First-principles data

TPSS gives Co3Ge [Pm-3m] an average volume per atom of 11.1 A^3/atom. HSE06 predicts that ordered Al0.25In0.25Ga0.5OF [Amm2, No. 38] has an average volume per atom of 12.1 A^3/atom. MACE-MPA-0+D3(BJ) (machine-learned potential) gives BaO3Sr3 [R3m, No. 160] an average volume per atom of 27.9 A^3/atom. HSE06 gives CSiW2 [Pmn21, No. 31] an average volume per atom of 12.8 A^3/atom. HSE06 predicts that ordered Ba0.8Ca0.2Te [I4/mmm, No. 139] ((110) biaxial strain, ε = +1.6%) has an average volume per atom of 42.8 A^3/atom. PBEsol predicts that InGaZnO4 [R3m] (+1% biaxial strain in the (0001) plane) has an average volume per atom of 11.8 A^3/atom. r²SCAN+rVV10 predicts that ordered GaAsS0.5Te2.5 [R3m, No. 160] has an average volume per atom of 26.2 A^3/atom. r2SCAN gives Hg4SeS3 [Amm2] an average volume per atom of 28.3 A^3/atom. PET-OMAD-S (machine-learned potential) predicts that ordered CdTe0.25Se0.75 [P-43m, No. 215] has an average volume per atom of 29.6 A^3/atom. vdW-DF2 gives kesterite-type Cu2S4SnZn (-3% [001] uniaxial strain) an average volume per atom of 22.1 A^3/atom. As measured, unstrained Cu2S4SnZn (I-4) has a volume of 20.02 Å³/atom (293 K, diffraction). HSEsol predicts that Ca2HfZrSb4 [P2/m] has an average volume per atom of 27.2 A^3/atom. PBEsol predicts that SrMg2P2 [P-3m1] has an average volume per atom of 22.8 A^3/atom. PBEsol predicts that TiZr [I4/mmm] has an average volume per atom of 19.3 A^3/atom. PBEsol predicts that COZr2 [R-3m, No. 166] (at 6 GPa) has an average volume per atom of 12.0 A^3/atom. revTPSS gives Cl4Cu2Zn [P-42m, No. 111] an average volume per atom of 21.5 A^3/atom. HSE06 gives TaSi [Cmcm] an average volume per atom of 15.1 A^3/atom.